LiSi2BN4 [I-4] | DFT-HSE06 | calculated band-gap energy: 4.4 eV
B19 WIr [Pmma] | DFT-r2SCAN | volume per atom: 15 Å³/atom [observed: volume 14.78 Å³/atom (diffraction)]
InPdCoZr [F-43m] | DFT-r2SCAN | volumetric mass density: 9.10 g/cm³ | decomposition energy (negative if stable): 5 meV per atom | cohesion energy: 4.75 eV atom⁻¹ | DOS(EF): 0.35 per eV per atom
MoTaLaNaO6 [P2_1] | DFT-r2SCAN | largest local moment: 1.52 μ_B | μ0M: 0.00 T | magnetic energy difference ΔE = E_other − EFM (lowest-energy other order): -53 meV per magnetic atom